| Formula | Space group | Case | Functional | Remark | Result | observed |
|---|---|---|---|---|---|---|
| GaYN₂ | P3m1 | - | PBE | doubtful | mh* (harmonic average over directions) 5.854 m0 | - |
| ScGa3O6 | R3 | - | PBE | doubtful | mh* (harmonic average over directions) 2.353 m0 | - |
| Y₂GaN₃ | P3m1 | - | PBE | - | mh* (harmonic average over directions) 2.425 m0 | - |
| NaI | Fm3̄m | [111] axis strained uniaxially by -1.5% | PBE | - | mh* (harmonic average over directions) 0.790 m0 | - |
| Ge₅SiN₈ | I4̄ | (001) biaxial strain, ε = +1% | PBEsol | doubtful | mh* (harmonic average over directions) 1.439 m0 | - |
| In3GaO6 | R32 | +2.25% biaxial strain in the (10-10) plane | PBE+D3(BJ) | doubtful | mh* (harmonic average over directions) 1.484 m0 | - |
| BiMnNa | P4/nmm | (110) biaxial strain, ε = +0.75% | PBE | - | mh* (harmonic average over directions) 0.252 m0; maximum atom-resolved spin moment 3.723 Bohr magnetons; E_strained − E_unstrained 0.366 meV per atom; mean in-plane stress σ∥ (positive = tensile) 0.371 GPa | unstrained BiMnNa (P4/nmm): ordered moment = 4.5 μB (powder, for Mn, 16 K, neutron diffraction) |
| PbTiO4 | Cmmm | - | PW91 | - | mh* (harmonic average over directions) 1.629 m0 | - |
| TiSiC₂ | P6₃mc | (0001) biaxial strain, ε = +3% | RPBE | - | mh* (harmonic average over directions) 0.826 m0 | - |
| In₃Ru | P4₂/mnm | [001] axis strained uniaxially by +1.5% | r2SCAN | - | mh* (harmonic average over directions) 0.308 m0; E_strained − E_unstrained 1.240 meV per atom; uniaxial stress σ (positive in tension) 1.220 GPa | - |
| Sc2O2Se | I4/mmm | - | PBEsol | - | mh* (harmonic average over directions) 0.476 m0 | - |
| LaAlO3 | Imma | +1.2% biaxial strain in the (001) plane | PBEsol | doubtful | mh* (harmonic average over directions) 1.544 m0 | - |